{"compound": "monoclinic BaAg₂GeS₂Te₂", "space_group": "C2, no. 5", "method": "DFT (PBEsol)", "remark": "without LO-TO splitting", "ω_max(Γ) [1/cm]": 370}
{"compound": "triclinic CuAgAl₂C₂O₂Cl₈", "space_group": "P1, no. 1", "system": "-1.5% [010] uniaxial strain", "method": "HSE06+D3(BJ)", "calculated bandgap energy [eV]": 5.45}
{"compound": "cubic ZrPdSn", "space_group": "F4̄3m, no. 216", "system": "(111) biaxial strain, ε = +1%", "method": "PBEsol on HSE06 bands + spin-orbit coupling", "orientation-averaged electron mobility at 300 K [cm²/Vs]": 224.9, "directionally averaged electron mobility in the plane of the applied strain at T = 300 K [cm²/Vs]": 228.8, "out-of-plane electron mobility at 300 K under in-plane strain [cm²/Vs]": 217.2, "one-third of the trace of the hole mobility tensor at 300 K [cm²/Vs]": 176.7, "⟨μh⟩ in the strained plane (300 K) [cm²/Vs]": 99.53, "p-type carrier mobility at 300 K, perpendicular to the plane of applied strain [cm²/Vs]": 331.1}
{"compound": "tetragonal MnInGaTe₄", "space_group": "I4̄, no. 82", "system": "lattice fixed to that of MgInGaTe₄", "method": "M05-2X", "calculated bandgap energy [eV]": 3.85}
{"compound": "orthorhombic Na₃HF₂", "space_group": "Immm, no. 71", "system": "-0.8% [001] uniaxial strain", "method": "DFT (PBEsol)", "strain energy per atom [meV per atom]": 0.165, "stress along the uniaxial loading direction (positive for tension) [GPa]": -0.518}
{"compound": "zincblende magnesium selenide", "method": "PET-OMAD-S (machine-learned potential)", "longitudinal sound velocity vl (polycrystalline) [km/s]": 4.246, "aggregate shear-wave velocity VS [km/s]": 1.849, "θD from elastic constants [K]": 209.4}
{"compound": "tetragonal MgLaIrGe₂", "space_group": "I4̄m2, no. 119", "method": "PET-MAD-S 1.6 (machine-learned potential)", "VRH shear modulus G [GPa]": 40.59, "E_VRH [GPa]": 106.3, "elastic constant C11 [GPa]": 135.3, "elastic constant C12 [GPa]": 66.56, "elastic constant C13 [GPa]": 76.16, "elastic constant C33 [GPa]": 127.0}
{"compound": "Zr3Cu4Ga2", "space_group": "P-62m", "method": "DFT (r2SCAN)", "theoretical density [g/cm^3]": 7.713, "average nearest-neighbour interatomic distance [Å]": 2.544, "unit cell dimension a [Å]": 6.474, "lattice parameter c [Å]": 3.958, "mean Ga-site bond distance (CN = 9) [Å]": 2.706}
{"compound": "TiRhZn", "space_group": "C2/c", "method": "vdW-DF-C09", "remark": "doubtful: it includes the strain energy of another functional's geometry", "ΔEf [eV atom⁻¹]": -0.59}
{"compound": "orthorhombic Sc₂SSe₂", "space_group": "Immm, no. 71", "method": "mBEEF", "harmonic average of the effective mass of holes over crystal directions [m_e]": 0.373}
{"compound": "InAsO4", "space_group": "I41/a", "method": "hybrid DFT (HSE06)", "calculated bandgap energy [eV]": 3.49}
{"compound": "CsInO2", "space_group": "R-3m", "method": "M06-HF", "calculated bandgap energy [eV]": 10.69}
{"compound": "orthorhombic MgRhZn", "space_group": "Amm2, no. 38", "method": "PET-OMAD-S (machine-learned potential)", "cell volume per atom [Å^3/atom]": 14.4}
{"compound": "Zn2Al", "space_group": "Cmmm", "method": "hybrid DFT (HSE06)", "cell volume per atom [Å^3/atom]": 15.8}
{"compound": "trigonal Mg₂Al₂S₂Se₃", "space_group": "P3̄m1, no. 164", "system": "-3% [11̄00] uniaxial strain", "method": "r2SCAN+D3(BJ)", "frequency of the lowest Γ-point optical mode (negative values denote imaginary frequencies) [1/cm]": 38.20}
{"compound": "monoclinic vanadium monosulfide", "space_group": "Cm, no. 8", "system": "lattice fixed to that of NbS", "method": "DFT-LDA", "magnetic moment [μ_B/atom]": 0.00}
{"compound": "rhombohedral ordered AlAs₀.₅Sb₀.₅", "space_group": "R3m, no. 160", "method": "DFT (r2SCAN)", "cell volume per atom [Å^3/atom]": 26.1}
{"compound": "SrO2", "space_group": "Immm", "measured": "SrO2 (I4/mmm): volume 13.76 Å³/atom (diffraction)", "method": "DFT-LDA", "cell volume per atom [Å^3/atom]": 14.4}
{"compound": "Hf2RhAu3", "space_group": "P4mm", "system": "-1% uniaxial strain along [110]", "method": "TM", "electronic density of states near the Fermi level (within about 0.2 eV) [states/eV per atom]": 0.482, "strain energy per atom [meV per atom]": 1.657, "stress along the uniaxial loading direction (positive for tension) [GPa]": -2.891}
{"compound": "Ca4Pt", "space_group": "Pm-3m", "method": "DFT-LDA", "cell volume per atom [Å^3/atom]": 32.9}
{"compound": "alpha-Ta2C", "space_group": "P-3m1", "method": "rev-vdW-DF2", "electronic density of states near the Fermi level (within about 0.4 eV) [states/eV per atom]": 0.273}
{"compound": "tetragonal cesium tellurate", "space_group": "I4/mmm, no. 139", "system": "lattice fixed to that of Rb₂TeO₄", "method": "DFT (PBEsol)", "static dielectric constant": 17.3}
{"compound": "cubic Mg₃ZrPt₄", "space_group": "Im3̄m, no. 229", "method": "PET-OMat-S (machine-learned potential)", "frequency of the lowest Γ-point optical mode (negative values denote imaginary frequencies) [1/cm]": 44.76}
{"compound": "cubic Ta₂WCo", "space_group": "Fm3̄m, no. 225", "method": "AM05", "magnetic moment [μ_B/atom]": 0.23}